Calculated properties

Compound; Symmetry; System; Theory; Remark; Average volume per atom [Å³ per atom]; experimental value
tetragonal aluminum sulfide; I4_1md; -; DFT (PBEsol); -; 23.6; -
Ti3Cu4; I4/mmm; -; DFT (r2SCAN); -; 13.8; volume = 13.86 Å³/atom (diffraction)
Zr2RuNiBi2; I-42d; -; DFT (PBEsol); -; 20.7; -
MnPt; Amm2; -; DFT (r2SCAN); not the ground state; 15.3; MnPt (P4/mmm): volume = 14.66 Å³/atom (diffraction)
zinc-blende tin carbide; -; -; WC; -; 15.9; -
delafossite ScAgO2; -; -; mBEEF; -; 14.1; -
NbPt8; I4/mmm; -; PET-OMat-S (machine-learned potential); -; 15.7; -
rhombohedral TaSn2S6 (tantalum tin sulfide); R-3; -; rVV10; -; 23.3; -
monoclinic ordered Rb1.5K0.5ZnPb; Pm; -0.75% biaxial strain in the (001) plane; PET-OMAD-S (machine-learned potential); -; 38.6; -
cubic Ba2AsTaO6; Fm-3m; -; DFT (PBEsol); -; 14.1; -
tetragonal BaLi4Y4 intermetallic; I4/mmm; -; DFT (r2SCAN); -; 31.1; -
BiPOS2; P4/nmm; at 1 GPa; DFT-LDA; -; 17.3; -
monoclinic CaSi2O5; -; -; hybrid DFT (HSE06); -; 10.1; volume = 10.00 Å³/atom (diffraction)
triclinic C9H7Bi3; P-1; -; rVV10; -; 13.5; -
cubic lanthanum gallate; Pm-3m; -; vdW-DF-C09; -; 11.7; LaGaO3 (Pnma): volume = 11.74 Å³/atom (diffraction)
tetragonal SrWPO2; P4/mmm; at 4 GPa; DFT (r2SCAN); -; 15.3; -